First-principles data

crystal	space group	case	theory	remark	result	experiment
W₂CuGaAl₄	P4̄m2, tetragonal	-	r2SCAN	-	bulk modulus K 168 GPa	-
Ti₄P₃S	P3̄m1, trigonal	-	r2SCAN	-	formation energy from the elements -1.35 eV/atom	-
trirutile magnesium antimonate	-	temperature: 300	Boltzmann equation in the hybrid HSE06	-	average lattice thermal conductivity at room temperature from the Boltzmann transport equation (HSE06) 28.78 W/mK; κL along the lowest-κ direction at room temperature (HSE06, BTE) 27.07 W/mK; HSE06 Boltzmann-transport lattice thermal conductivity anisotropy (highest/lowest direction) at room temperature 1.19; average phonon linewidth-to-frequency ratio at room temperature from the Boltzmann transport equation with HSE06 0.74 %; coherence (tunnelling) conductivity normalised to total κL at room temperature (HSE06 + BTE) 0.98 %	-
Ni4Pd5	I4/mmm	-	r2SCAN	-	net magnetization 0.56 μ_B/atom	-
TlCuO	P2₁/c, monoclinic	-	r2SCAN+U	-	volume per atom 19.0 Å³ per atom	-
SrTiO3	R-3c	(11-20) surface	r2SCAN	-	specific surface energy 1.18 J/m²	-
CaScB₃O₇	P2₁, monoclinic	-	r2SCAN	without LO-TO splitting	top zone-centre optical mode 1164 cm-1	-
Zr₂Co₂SnTe(113) surface	P4̄m2, tetragonal	spin-unpolarized	r2SCAN+rVV10	-	specific surface energy 2.14 J/m²	-
Nb₅Se₄	I4/m, tetragonal	-	r2SCAN	-	shear modulus 55 GPa; modulus of elasticity in tension 143 GPa	-
NaScSe	P4/nmm, tetragonal	-	r2SCAN+rVV10	-	formation energy from the elements -1.17 eV/atom	-
rhombohedral germanium selenide	-	-	HSE06	-	calculated bandgap 0.65 eV	GeSe (Pnma): band gap = 1.13 eV (single crystal, room-temperature absorption)
Cu₃Ga₂VO₆	Cmcm, orthorhombic	-	r2SCAN+U	-	maximum zone-center phonon frequency without the nonanalytic correction 759 cm-1; fraction of the total IR intensity in the strongest line 30 %; IR intensity of the strongest mode 1986 km/mol per formula unit; total IR intensity per unit volume 50.01 km/mol per Å³; strongest IR peak wavenumber 413 cm-1	-
Ni2SiO4	Fd-3m	(100) surface	r2SCAN+U	-	specific surface energy 1.62 J/m²	-
Ni₁₁V₂O₁₆	Cm, monoclinic	-	r2SCAN+U	-	formation energy from the elements -1.47 eV/atom	-
MgV₂SiO₈	I4̄2d, tetragonal	-	r2SCAN+U	-	volume per atom 21.4 Å³ per atom	-
sulvanite-type Cu₃NbTe₄	-	-	HSE06	-	calculated bandgap 1.65 eV	-
Cs₃VSe₄	Pnma, orthorhombic	temperature: 300	r2SCAN	-	κL along the highest-κ direction at room temperature (r2SCAN, BTE) 0.26 W/mK; average lattice thermal conductivity κL at room temperature without isotope scattering (Boltzmann transport equation, r2SCAN) 0.22 W/mK; relative weight of four-phonon processes in the scattering of heat-conducting phonons at room temperature (r2SCAN Boltzmann transport) 29.0 %; phonon mean free path at which the normalized cumulative κL reaches 0.5 (BTE with r2SCAN, T = 300 K) 2.3 nm; κph,a (300 K, r2SCAN BTE) 0.19 W/mK; κph(300 K) parallel to b from the Peierls–Boltzmann equation at the r²SCAN level 0.26 W/mK	-
Pb₆SiO₈(213̄0) surface	P6₃mc, hexagonal	-	r2SCAN	-	specific surface energy 0.30 J/m²	-
Na₃LiBe₂F₈	P2₁/c, monoclinic	-	HSE06	-	calculated Eg (direct) 9.59 eV	-
Sn₃W₂O₉	P1̄, triclinic	-	r2SCAN	-	bulk modulus K 16 GPa	-
PaCoGe	Pnma	-	strained cells' levels (r2SCAN, without spin-orbit coupling)	-	DP constant for holes 1.6 eV	-
Zr₂O₃ (zirconium sesquioxide)	Pmc2₁, orthorhombic	-	PBEsol	-	net magnetization 0.00 μ_B/atom	-
ScGa₇N₈	Cm, monoclinic	-	r2SCANh	-	optical dielectric constant 5.33; frequency of the lowest Γ-point optical mode 138 cm-1; highest zone-centre vibrational frequency including the LO shift 756 cm-1	-
MgZnTe₃	Pnma, orthorhombic	temperature: 600, bands: hse06, carriers: electrons, doping: 19	phonons at Γ and the response to a field (r2SCAN+rVV10)	-	ε_static as supplied to AMSET 13.4; effective polar phonon frequency in energy units 25 meV	-